Ta2W4Mo3 (P4/nmm) by PBEsol -> shear modulus 136 GPa, Young's modulus 353 GPa
NaGdZn6V16O48 (P1) by r²SCAN -> shear modulus 38 GPa, Young's modulus 97 GPa
Ag3BiF6 (P21/c) by r²SCAN+rVV10 -> shear modulus 8 GPa, Young's modulus 23 GPa
Hg2SnGeAs4 (I-4) by r²SCAN+rVV10 -> shear modulus 28 GPa, Young's modulus 72 GPa
Ba2Nb7O10 (I4/mmm) by r²SCAN -> shear modulus 101 GPa, Young's modulus 257 GPa
Li8PbHg4Sn3Te16 (Pm) by r²SCAN+rVV10 -> shear modulus 10 GPa, Young's modulus 26 GPa
CsHf12C3N12 (C2/m) by PBEsol -> shear modulus 46 GPa, Young's modulus 119 GPa
ordered W0.75Mo0.25 (Fm-3m) by r²SCAN -> shear modulus 153 GPa, Young's modulus 395 GPa
Hf3N (P6322) by r²SCAN -> shear modulus 86 GPa, Young's modulus 219 GPa
thallium(I) difluorophosphate (TlPO2F2) (Cmcm) by r²SCAN+rVV10 -> shear modulus 10 GPa, Young's modulus 27 GPa
SeO2 (Ama2) by r²SCAN+rVV10 -> shear modulus 17 GPa, Young's modulus 43 GPa
KIr2ZnGe2 (P4/nmm) by r²SCAN+rVV10 -> shear modulus 16 GPa, Young's modulus 43 GPa
Sc6Ta3C6S2Br (P-3m1) by r²SCAN -> shear modulus 118 GPa, Young's modulus 286 GPa
Cu27Se16 (P2) by r²SCAN -> shear modulus 22 GPa, Young's modulus 60 GPa
chalcopyrite copper thiogallate by r²SCAN -> shear modulus 39 GPa, Young's modulus 103 GPa
Cu3Sn4 (C2/m) by r²SCAN -> shear modulus 29 GPa, Young's modulus 78 GPa
Ti4Mo3Co (R-3m) by r²SCAN -> shear modulus 35 GPa, Young's modulus 97 GPa
NaCa2YTe4 (P2/m) by r²SCAN+rVV10 -> shear modulus 26 GPa, Young's modulus 65 GPa
Pd2Cd3 (Immm) by r²SCAN+rVV10 -> shear modulus 28 GPa, Young's modulus 77 GPa
NaCaP (P-62m) by r²SCAN -> shear modulus 35 GPa, Young's modulus 83 GPa
Rb2RuBr6 (Fm-3m) by r²SCAN+rVV10 -> shear modulus 10 GPa, Young's modulus 25 GPa
o-trizirconium tetranitride by r²SCAN -> shear modulus 97 GPa, Young's modulus 250 GPa [expt.: Zr3N4 (Pnma): Young's modulus 171.5 GPa (film, mean of five paired hardness and modulus readings)]
diindium selenide (In2Se) (P-3m1) by r²SCAN+rVV10 -> shear modulus 18 GPa, Young's modulus 46 GPa
Mg3RhW4O16 (P-1) by r²SCAN+U -> shear modulus 64 GPa, Young's modulus 168 GPa